Mo₃In in Pm-3n
functional: PBEsol+DMFT
calculated energy gap: 0.00 eV

Ga2Al2PSb3 in Pmm2
functional: HSE06 hybrid DFT
calculated energy gap: 0.82 eV

NiIr₂ in P-3m1
functional: DFT-LDA
calculated energy gap: 0.00 eV

GeHfO₃ in P2₁/m
functional: TPSS
calculated energy gap: 2.65 eV

Ga₃BN₃P in P3m1
functional: HSE06 hybrid DFT
calculated energy gap: 1.42 eV

GeSi3 in Cm
functional: HSE06 hybrid DFT
calculated energy gap: 1.08 eV

RbNaMgO₂ in C2/c, under an applied pressure of 20 GPa
functional: DFT-LDA
calculated energy gap: 3.84 eV

CdHfN₂ in R-3m, biaxially strained by +1.6% in the (0001) plane
functional: r2SCAN meta-GGA
calculated energy gap: 2.04 eV

Ta₂Nb₂CN in P-3m1
functional: DFT-LDA
calculated energy gap: 0.00 eV

Mg3Pd2CuGa3 in P-62m
functional: HSE06 hybrid DFT
calculated energy gap: 0.00 eV

BaCu2GeS4 in P3121, +0.8% biaxial strain in the (0001) plane
functional: optB88-vdW
calculated energy gap: 1.22 eV
expt.: unstrained BaCu2GeS4 (P3121): band gap = 2.47 eV (powder)

TaWSi₂ in Amm2
functional: HSE06 hybrid DFT
calculated energy gap: 0.00 eV